Computed values

According to PBEsol+SOC, FeCuSbAsO$_{6}$ in R3 has a largest atomic spin magnetic moment of 1.807 μB and a largest absolute orbital contribution to an atom's magnetic moment of 0.083 μB.
According to HSE06 hybrid DFT, LiFeHfSnO$_{6}$ in R3 (with the lattice vectors of LiFeHfTiO$_{6}$) has a largest atomic spin magnetic moment of 4.165 μB.
At the mBEEF level, W$_{2}$MoVTe$_{8}$ (tungsten molybdenum vanadium telluride) in P3m1 shows a largest atomic spin magnetic moment of 1.350 μB.
According to HSE06 hybrid DFT, NbZrTi2O8 in P422 has a largest atomic spin magnetic moment of 0.793 μB.
At the HSE06 hybrid DFT level, Mg$_{2}$Mn$_{2}$S$_{3}$Se in R3m (with the lattice vectors of Mg$_{2}$Cd$_{2}$S$_{3}$Se) shows a largest atomic spin magnetic moment of 4.545 μB.
At the HSE06 hybrid DFT level, Ba2CoZnO2S2 in P3m1 (+3.6% biaxial strain in the (0001) plane, other dimensions held) shows a largest atomic spin magnetic moment of 2.333 μB.
At the r2SCAN meta-GGA level, NiWO4 in P2/c shows a largest atomic spin magnetic moment of 1.665 μB. As measured, it has an ordered moment of 2.25 μB (for Ni, by neutron diffraction, on a single crystal).
According to WC, rosiaite-type manganese antimonate has a largest atomic spin magnetic moment of 4.256 μB. Experiment gives MnSb2O6 (trigonal chiral P321) an ordered moment of 4.6 μB (for Mn, 2.6 K, neutron powder diffraction).
At the TASK level, Ca$_{2}$OsBiO$_{6}$ (calcium osmium bismuth oxide) in R$\bar{3}$ shows a largest atomic spin magnetic moment of 2.316 μB.
According to HSE06 hybrid DFT, RuGaCl$_{6}$ (ruthenium gallium chloride) in R$\bar{3}$ (ε$_{biax}$ = -3% in the (0001) plane) has a largest atomic spin magnetic moment of 0.796 μB, a ΔE vs. the undeformed cell of 8.561 meV/atom and an average in-plane normal stress (+ tensile, − compressive) of -2.367 GPa.
According to HSE06+D3(BJ), VHfTaS$_{6}$ (vanadium hafnium tantalum sulfide) in R3 has a largest atomic spin magnetic moment of 1.802 μB.
According to HSE06 hybrid DFT, NiOF$_{3}$ in C2/m (ε_[010] = -2.4%, uniaxial) (remark: doubtful: the run may have ended in a false, metastable or unconverged electronic or spin state) has a largest atomic spin magnetic moment of 1.171 μB.